First-principles data

zinc tin oxide (ZnSn2O5) (space group Cmcm), (001)-oriented surface, top layer ZnO, then O, from the bulk band edges; DFT (r2SCAN); ionization potential: 5.9 eV
Na2PdO3 (space group C2/m), (001) surface, ending in half a plane of Na over 3 O, from the bulk band edges; hybrid DFT (HSE06) (remark: The ionisation energy lies outside the usual range, so it may be wrong); ionization potential: 2.5 eV
CsCl-type CsI (space group Pm-3m), (110) surface, ending in CsI over CsI, from the bulk band edges; hybrid DFT (HSE06); ionization potential: 5.8 eV [expt.: CsI (Pm-3m): ionisation energy = 6.45 eV (photoelectric threshold)]
barium calcium palladium oxide (Ba3CaPdO6) (space group R-3c), (02-21)-oriented surface, top layer O, then O and Ba, from the bulk band edges; hybrid DFT (HSE06); ionization potential: 5.2 eV
Ca4GeSi (space group R-3m), (0001) surface, ending in Ca over Si, from the bulk band edges; hybrid DFT (HSE06); ionization potential: 3.1 eV
(01-1)-oriented alpha-gadolinium pyrosilicate surface, top layer O, then O and GdO, from the bulk band edges; hybrid DFT (HSE06); ionization potential: 7.4 eV
barium platinate (BaPtO3) (space group P63mc), (11-20)-oriented surface, top layer O, then BaPtO, from the bulk band edges; DFT (r2SCAN); ionization potential: 5.2 eV
(001)-oriented CrOF surface (space group Pmmn), top layer F, then Cr, from the bulk band edges; r2SCAN+U+rVV10; ionization potential: 7.4 eV
(100)-oriented GdFeO3-type barium zirconium sulfide surface, top layer 2 S, then Ba, from the bulk band edges; r2SCAN+rVV10; ionization potential: 6.4 eV
(010)-oriented As2Te3O11 surface (space group P-1), top layer O, then Te, half a plane of O and As, from the bulk band edges; hybrid DFT (HSE06); ionization potential: 7.2 eV
(11-1)-oriented AgCuIn2Te2Se2 surface (space group C2), top layer Se, then In, from the bulk band edges; r2SCAN+rVV10; ionization potential: 5.2 eV
hafnium vanadium oxide (HfVO4) (space group I41md), (310)-oriented surface, top layer O, then O and HfV, from the bulk band edges; r2SCAN+U; ionization potential: 6.0 eV
Rb7Au5O2 (space group Immm), (001) surface, ending in Au over 2 Rb, from the bulk band edges; hybrid DFT (HSE06); ionization potential: 3.9 eV
(010)-oriented BaBOF3 surface (space group P21/c), top layer F, then Ba, from the bulk band edges; hybrid DFT (HSE06); ionization potential: 8.9 eV
iron trigallide (FeGa3) (space group P42/mnm), (100)-oriented surface, top layer FeGa2, then FeGa2, from the bulk band edges; hybrid DFT (HSE06); ionization potential: 4.8 eV
strontium zinc fluoride (Sr2ZnF6) (space group Cmce), (010)-oriented surface, top layer F, then Zn, from the bulk band edges; DFT (r2SCAN); ionization potential: 7.1 eV
(111)-oriented FeSi-type ruthenium monosilicide surface (space group P213), top layer half a plane of Ru, then Si, from the bulk band edges; hybrid DFT (HSE06); ionization potential: 5.0 eV
Fe(SO4)F (space group C2/c), (10-1) surface, ending in O over FeSO2F, from the bulk band edges; hybrid DFT (HSE06); ionization potential: 9.8 eV
GaCr(BO3)2 (space group R-3), (11-20) surface, ending in O over 2 O, from the bulk band edges; r2SCAN+U; ionization potential: 7.5 eV
lanthanum tungsten oxide (La3WO7) (space group P21/m), (12-1)-oriented surface, top layer half a plane of O, then O and O, from the bulk band edges; hybrid DFT (HSE06); ionization potential: 3.5 eV
barium indium phosphide (BaIn2P2) (space group P21/m), (100)-oriented surface, top layer In, then P, from the bulk band edges; hybrid DFT (HSE06); ionization potential: 4.7 eV
indium molybdenum oxide (InMoO4) (space group P-3m1), (10-12)-oriented surface, top layer O, then O, from the bulk band edges; r2SCAN+U; ionization potential: 7.0 eV
(011)-oriented α-tin(II) selenide surface, top layer Sn, then Se, from the bulk band edges; hybrid DFT (HSE06); ionization potential: 4.8 eV [expt.: SnSe (orthorhombic (GeS-type, Pnma)): ionisation energy = 4.92 eV ((100) face, XPS secondary cut-off)]
In2Te5 (space group C2/m), (20-1) surface, ending in Te over Te and In, from the bulk band edges; r2SCAN+rVV10; ionization potential: 5.1 eV
RbScCr2O8 (space group P-3m1), (10-10) surface, ending in O (out of CrO2) over CrO (out of CrO2) and 2 O, from the bulk band edges; DFT (r2SCAN); ionization potential: 9.0 eV
CuCrP2S6 (space group P21/c), (001) surface, ending in 6 S over Cu, from the bulk band edges; r2SCAN+rVV10; ionization potential: 6.2 eV
(011)-oriented LiSrP3O9 surface (space group P-1), top layer Li, then half a plane of O, SrO and O, from the bulk band edges; hybrid DFT (HSE06); ionization potential: 7.6 eV
(11-1)-oriented Al2(SO4)(OH)3Cl·6H2O surface (space group C2/c), top layer O (out of OH2), then H, 2 H (out of OH2) and H, from the bulk band edges; hybrid DFT (HSE06); ionization potential: 8.7 eV
Sr3CoRuO6 (space group C2/c), (001) surface, ending in O over SrCo, from the bulk band edges; r2SCAN+U; ionization potential: 3.3 eV
(10-10)-oriented jeremejevite Al6(BO3)5F3 surface, top layer half a plane of F, then 2 O, from the bulk band edges; hybrid DFT (HSE06); ionization potential: 9.8 eV
(010)-oriented LaSiAs3 surface (space group Pna21), top layer As, then Si2As, from the bulk band edges; hybrid DFT (HSE06); ionization potential: 5.4 eV
Gd2Zn(SO4)2(TeO3)2 (space group P-1), (001) surface, ending in Gd over O, from the bulk band edges; hybrid DFT (HSE06); ionization potential: 8.4 eV